* GeSi2N4 (Pm, #6), -1% [001] uniaxial strain: SevenNet-0+D3(BJ) (machine-learned potential) volume 11.0 Å³ per atom
* GaAl5As6 (Cm), -2% uniaxial strain along [100]: GFN1-xTB (tight binding) volume 21.9 Å³ per atom
* BaPbH6 (R-3m), at 4 GPa: GGA-PBE volume 12.6 Å³ per atom
* theta-Ni2Si (P63/mmc): revTPSS volume 10.6 Å³ per atom [measured: volume = 10.22 Å³/atom (diffraction)]
* Ta2TiN3 (P-6, #174): revPBE volume 11.4 Å³ per atom
* Cd2ZnS2Se (Imm2, #44): PET-OMAD-S (machine-learned potential) volume 23.9 Å³ per atom
* Ge4Si3 (R3m, #160), -1.2% (0001) biaxial strain: GFN1-xTB (tight binding) volume 22.9 Å³ per atom
* wurtzite aluminium arsenide: LAK volume 23.5 Å³ per atom [measured: AlAs (F-43m): volume = 22.67 Å³/atom (diffraction)]
* TaVSe5 (I4mm, #107): GGA-PBE volume 37.8 Å³ per atom
* hexagonal close-packed lutecium, +3% (0001) biaxial strain: optB88-vdW volume 29.2 Å³ per atom [measured: unstrained Lu (P63/mmc): volume = 29.50 Å³/atom (diffraction)]
* Sc2In2As3N (I4/mmm, #139): MACE-MPA-0 (machine-learned potential) volume 20.0 Å³ per atom
* LaTaO4 (P-4m2): SevenNet-0 (machine-learned potential) volume 12.5 Å³ per atom [measured: LaTaO4 (Cmc21): volume = 13.63 Å³/atom (diffraction)]
* B2 NiGa: PET-OMat-S (machine-learned potential) volume 12.4 Å³ per atom [measured: volume = 12.09 Å³/atom (diffraction)]
* L12 Ni3Fe: EAM (force field) volume 11.1 Å³ per atom [measured: volume = 11.14 Å³/atom (diffraction)]
* Zn2SSe (P3m1, #156), +1.6% (0001) biaxial strain: Stillinger-Weber (force field) volume 21.7 Å³ per atom
* SnSi4CGe4 (R3m, #160), at 6 GPa: LAK volume 19.9 Å³ per atom
* La2ScAlO6 (I4/m, #87): PET-MAD-S 1.6 (machine-learned potential) volume 12.0 Å³ per atom
* InSbS4 (Cmmm), at 8 GPa: PET-OMAD-S (machine-learned potential) volume 21.2 Å³ per atom
* SnReSe2Te2 (Pm, #6): rev-vdW-DF2 volume 25.5 Å³ per atom
* AuCu3-type ThSn3 (Pm-3m), -3% biaxial strain in the (001) plane: rSCAN volume 26.2 Å³ per atom [measured: unstrained ThSn3 (Pm-3m): volume = 26.31 Å³/atom (diffraction)]
* Sr2MnCoO6 (P4/mmm, #123): GGA-PBEsol volume 10.8 Å³ per atom
* CdSnS2 (P-6m2, #187): rev-vdW-DF2 volume 30.5 Å³ per atom
* AuGaAl (F-43m, #216), +3% (001) biaxial strain: GGA-PBEsol volume 18.5 Å³ per atom
* Y2PN (P4/mmm): r²SCAN volume 19.0 Å³ per atom